First-principles data

[rMS-RPBEl] Fe3Si in Fm-3m: average volume per atom = 11 Å³ per atom; vs experiment: volume = 11.24 Å³/atom (diffraction)
[GGA-PBEsol] ordered AlAs0.25Sb0.75 in Amm2: average volume per atom = 28 Å³ per atom
[HSE06+D3(BJ)] TaNbO2I6 in Cm: average volume per atom = 29 Å³ per atom
[GGA-PBEsol] WTi3Si4 in Pmm2: average volume per atom = 14 Å³ per atom
[r²SCAN] TaCr2Mn in F-43m, +1.2% biaxial strain in the (111) plane: average volume per atom = 13 Å³ per atom
[MACE-MPA-0 (machine-learned potential)] NbOs3 in Pm-3m: average volume per atom = 15 Å³ per atom
[PBEsol0] Cs2AgRhCl6 in Fm-3m: average volume per atom = 25 Å³ per atom
[r²SCAN] MgSnSe2 in R-3m: average volume per atom = 24 Å³ per atom
[LDA] Ir5Pt3 in P4/mmm: average volume per atom = 14 Å³ per atom
[LDA] PtB in P-3m1: average volume per atom = 11 Å³ per atom; vs experiment: PtB (P63/mmc): volume = 9.91 Å³/atom (diffraction)
[rMS-RPBEl] Cs2AuSb in Cmcm: average volume per atom = 47 Å³ per atom
[vdW-DF3-opt1] Ga4Se5S in Cm: average volume per atom = 23 Å³ per atom
[GGA-PBEsol] Mg2AuGa3 in Pmm2: average volume per atom = 18 Å³ per atom
[HSEsol] LiAgAl2Te4 in I-4: average volume per atom = 29 Å³ per atom
[GGA-PBEsol] BaSnO3 in Cmcm: average volume per atom = 15 Å³ per atom; vs experiment: BaSnO3 (Pm-3m): volume = 13.87 Å³/atom (diffraction)
[GGA-PBEsol] Cs2InBr5 in P4/mmm: average volume per atom = 40 Å³ per atom
[rVV10] Mo3SSe5 in P3m1: average volume per atom = 21 Å³ per atom
[MACE-MPA-0+D3(BJ) (machine-learned potential)] In6NP4As in R3: average volume per atom = 24 Å³ per atom
[GGA-PBEsol] anti-ThCr2Si2-type La2BiO2, +1.6% biaxial strain in the (001) plane: average volume per atom = 23 Å³ per atom
[BEEF-vdW] AlB4N5 in I-4, at 2 GPa: average volume per atom = 7 Å³ per atom
[r2SCAN+D3(BJ)-ATM] α-V2O5 in Pmmn: average volume per atom = 12 Å³ per atom; vs experiment: volume = 12.65 Å³/atom (diffraction)
[GGA-PBEsol] MoCo in Pmma: average volume per atom = 12 Å³ per atom
[SevenNet-0 (machine-learned potential)] La2Ni8SiGe in Immm: average volume per atom = 15 Å³ per atom
[AM05] TaWMoRu in F-43m: average volume per atom = 15 Å³ per atom
[HSE] Ca2RhAgN in P4/mmm: average volume per atom = 19 Å³ per atom
[vdW-DF2] SrPtAs in P-6m2: average volume per atom = 26 Å³ per atom
[GGA-PBEsol] ZnTe in P63mc, at 4 GPa: average volume per atom = 26 Å³ per atom; vs experiment: ZnTe (F-43m) at ambient pressure: volume = 28.22 Å³/atom (diffraction)
[rVV10] rock-salt PbSe in Fm-3m: average volume per atom = 31 Å³ per atom; vs experiment: volume = 28.67 Å³/atom (298 K, diffraction)
[PET-OMAD-S (machine-learned potential)] ordered In0.5Ga0.5N in P3m1: average volume per atom = 13 Å³ per atom
[MS-B86bl] VRu2Zn in P4/mmm: average volume per atom = 13 Å³ per atom
[HSEsol] Pb3HgSe3Te in R3m: average volume per atom = 28 Å³ per atom
[GGA-PBEsol] Pb2ZnSSe2 in Imm2: average volume per atom = 24 Å³ per atom